[vdW-DF-C09] ZnPb2Se3 in P-3m1: B_0 = 61 GPa
[PET-OMat-S (machine-learned potential)] Ta3Nb4 in I4/mmm: ΔH_f = 0.0 eV per atom
[SevenNet-0 (machine-learned potential)] CaMgYWO6 in Cm, no. 8 (remark: without LO-TO splitting): highest-frequency Γ mode without LO–TO splitting = 759 cm^-1
[r²SCANh] AgAlS2 (silver aluminium sulfide) in P-4m2, no. 115: volume = 21 Å3/atom [observed: AgAlS2 (P3m1): volume 18.14 Å³/atom (diffraction)]
[r²SCAN+D3(BJ)] BeCdGeS4 in I-4, no. 82 (remark: doubtful: it includes the strain energy of another functional's geometry): ΔH_f = -0.8 eV per atom
[BEEF-vdW] MgHgZn2Te4 in Cm, no. 8: calculated VBM–CBM gap = 0.5 eV
[DFT-PBEsol] InGa3NAs3 in Pm, no. 6, (010) in-plane biaxial strain of +2%: DOS near E_F (about ±0.2 eV) = 0.082 states/eV per atom, strain energy = 8.169 meV/atom, avg. in-plane stress (+ = tension) = 3.098 GPa
[mBEEF] TaNiAl2 in P4/mmm, no. 123: volume = 14 Å3/atom
[vdW-DF3-opt2] MgCdZn4Se2Te4 in C222, no. 21: electron effective mass m* = 0.09 m0
[DFT-r2SCAN] Ga3NPAs in Imm2, on the lattice of Al3NPAs: avg. NN distance r_NN = 2.189 Å, average Ga-site bond length (first coordination sphere) = 2.194 Å
[DFT-PBEsol] Bi2O2S (bismuth oxysulfide) in Pnnm, no. 58, under uniaxial strain of -0.5% in the [001] direction: strain energy = 0.167 meV/atom, σ_uniaxial (tensile > 0) = -0.638 GPa
[DFT-HSE06] Rh2Co3Ni in C2/m, no. 12, under uniaxial strain of +2% in the [001] direction: magnetic moment = 1.6 μB per atom